Computed values

crystal, space group, method, result, measured
Na2Al2O(BO3)2, "P312, no. 149", r2SCAN+rVV10, volume 11.7 Å³ per atom, Na2Al2O(BO3)2 (P-31c): volume 11.78 Å³/atom (diffraction)
TiBeC, "I4_1md, no. 109", DFT (r2SCAN), density ρ 4.44 g/cm^3; energy relative to competing phases 17 meV/atom; cohesive energy of the solid 6.03 eV atom⁻¹; electronic DOS g(EF) 0.02 per eV per atom, -